With HSE06, we obtain for Bi2I4O13 (space group P212121) a formation energy of -0.47 eV/atom. With revPBE, we obtain for orthorhombic Cd2SnO4 a formation energy of -1.17 eV/atom. With r²SCANh, we obtain for Tl2Hg3S4 (space group C2/c) a formation energy of -0.33 eV/atom. Calculations on Mg2GeSe4 (space group Pnma) with r²SCAN+D4 yield a formation energy of -1.01 eV/atom. With PBE, we obtain for cubic ZnS a formation energy of -0.82 eV/atom. As measured, it has a formation enthalpy of -1.0674 eV/atom (298 K, more stable of two crystalline forms). Calculations on Heusler Rh2MnGe (space group Fm-3m) with r2SCAN yield a formation energy of -0.59 eV/atom. With PBE0, we obtain for α-PdSn2 a formation energy of -0.43 eV/atom. In experiments on PdSn2 (I41/acd), the formation enthalpy is -150 kJ/mol (at 300 K, by direct drop calorimetry). Calculations on CuAl2-type FeGe2 with rev-vdW-DF2 yield a formation energy of -0.07 eV/atom. Calculations on hexagonal Na3Sb with r²SCAN, corrected for spin-orbit coupling yield a formation energy of -0.58 eV/atom. As measured, it has a formation enthalpy of -219.5 kJ/mol (298 K). Calculations on β-GaN with r2SCAN yield a formation energy of -0.65 eV/atom. As measured, GaN (P63mc) has a formation enthalpy of -37.7 kcal/mol (N2 equilibrium pressure). Calculations on FeTe2O5Br (space group P21/c) with r2SCAN yield a formation energy of -1.15 eV/atom. Calculations on MgCu2-type ScNi2 with HSE06 yield a formation energy of -0.42 eV/atom. As measured, it has a formation enthalpy of -129 kJ/mol (give or take 0.024, by direct synthesis calorimetry). Calculations on Cs3Sb2I9 (space group P-3m1) with HSEsol yield a formation energy of -0.98 eV/atom. Calculations on orthorhombic LaRhO3 with r²SCAN+D4 yield a formation energy of -2.43 eV/atom. Calculations on 1T-TiSe2 (space group P-3m1) with revPBE+D3 yield a formation energy of -1.12 eV/atom. With rev-vdW-DF2, we obtain for rock-salt TmAs (space group Fm-3m) a formation energy of -1.56 eV/atom. Experiment gives it a formation enthalpy of -72.8 kcal/mol (NaCl structure).